First-principles data

Q: What does r2SCAN give for GaIn2As2Sb (space group No. 164) (remark: without LO-TO splitting)?
A: The top zone-centre optical mode is 150 cm-1.

Task: estimate the mBJ result for gamma-HMnO2.
Answer: magnetic moment per atom 0.00 μB per atom

Q: What does HSE06@PBE give for PdLi2H4 (space group No. 139) (-3% biaxial strain in the (001) plane)?
A: The calculated E_g^dir is 3.349 eV.

Q: What does PBE give for Ni2TbSb2 (space group No. 129)?
A: The ΔE_f is -0.57 eV/atom.

Q: What does SevenNet-0 (machine-learned potential) give for ZnSiO3 (space group R32)?
A: The V/N is 9.2 A^3/atom.
In the lab, ZnSiO3 (C2/c) shows a volume of 11.05 Å³/atom (diffraction).

Task: estimate the PBE+D3(BJ) result for WS2 (tungsten disulphide) (space group No. 194) (+4.5% uniaxial strain along [1-100], other dimensions held).
Answer: min. optical phonon freq. at Γ (imag. as negative) 25.93 cm-1

Task: estimate the HSE06 result for GaAl2P2Sb (space group P3m1).
Answer: calculated E_g^dir 0.716 eV

Q: What does HSE06+D3(BJ) give for Al4TeSeS2 (space group No. 156) (+1.5% uniaxial strain along [1-100], other dimensions held)?
A: The calculated energy band gap is 1.01 eV.

Q: What does PBE give for WCO4 (space group No. 216) (at 1.5 GPa)?
A: The D(E) averaged from about 0.2 eV below to about 0.2 eV above E_F is 0.620 states/eV per atom.

Task: estimate the PET-OMat-S (machine-learned potential) result for a sheet of V3GeSe8 (+1.2% biaxial strain in its plane).
Answer: E_strain 2.121 meV/atom and average in-plane stress σ_2D (+ tensile, − compressive) 0.772 N/m

Task: estimate the PBE result for LiKH2O2 (space group No. 6) (-2% biaxial strain in the (100) plane).
Answer: V/N 13.1 A^3/atom

Task: estimate the LDA result for TiSn3S4Se4 (space group No. 164).
Answer: calculated energy band gap 0.22 eV

Q: What does PET-MAD-S 1.6 (machine-learned potential) give for HfSrSb6 (space group No. 8)?
A: The ΔE_f is -0.24 eV/atom.

Q: What does PBEsol give for NbTiO4 (space group No. 65) (+2% uniaxial strain along [001])?
A: The D(E) averaged from about 0.2 eV below to about 0.2 eV above E_F is 0.635 states/eV per atom.

Q: What does r²SCAN+rVV10 give for YB6 (yttrium hexaboride) (space group No. 221)?
A: The V/N is 9.7 A^3/atom.

Task: estimate the PET-OMat-S (machine-learned potential) result for InAgCd2 (space group No. 216).
Answer: V/N 22.4 A^3/atom

Q: What does rev-vdW-DF2 give for CoFe2V (space group No. 123) (+1.5% uniaxial strain along [100], other dimensions held) (remark: doubtful)?
A: The D(E) averaged from about 0.2 eV below to about 0.2 eV above E_F is 1.054 states/eV per atom, the mean magnitude of the group velocity on the Fermi surface is 2.142 10⁵ m/s, the spin polarization near E_F is -67.41 % and the largest single-site spin moment (m_max) is 1.761 Bohr magnetons.

Task: estimate the rSCAN result for inverse perovskite PbCa3O (at 3 GPa) (remark: doubtful: the differences between the cells may be largely numerical noise or rounding).
Answer: min. optical phonon freq. at Γ (imag. as negative) 78.50 cm-1

Q: What does PBE give for W3Ni2Al4 (space group C222) (at 7.5 GPa)?
A: The calculated energy band gap is 0.00 eV.

Q: What does PET-MAD-S 1.6 (machine-learned potential) give for HfTeF2 (space group P4/mmm)?
A: The stiffness matrix element C44 is 22.34 GPa, the Poisson's ratio ν_H in the Hill approximation is 0.294, the aggregate compressional wave velocity V_P is 4.727 km s⁻¹, the speed of sound (shear waves, polycrystal) is 2.552 km s⁻¹ and the Debye characteristic temperature from elastic data is 294.1 K.

Q: What does LDA give for CsAlSiO4 (space group P63) (remark: doubtful: it includes the strain energy of another functional's geometry)?
A: The ΔE_f is -3.10 eV/atom.

Q: What does PBEsol give for a sheet of NbWS4 (on the lattice of NbWSe4)?
A: The WF is 6.05 eV.

Q: What does PBE give for Al2GaYO6 (space group No. 155) (R3 order with 75% unlike pairs)?
A: The density ρ is 4.903 g cm⁻³, the average nearest-neighbor distance is 1.948 angstrom, the a is 5.151 angstrom and the lattice constant c is 27.29 angstrom.

Task: estimate the r2SCAN result for Nb2ZrN3 (space group No. 71) (-1% biaxial strain in the (001) plane).
Answer: D(E) averaged from about 0.2 eV below to about 0.2 eV above E_F 0.309 states/eV per atom, E_strain 3.835 meV/atom and mean biaxial stress (tension positive) -5.381 GPa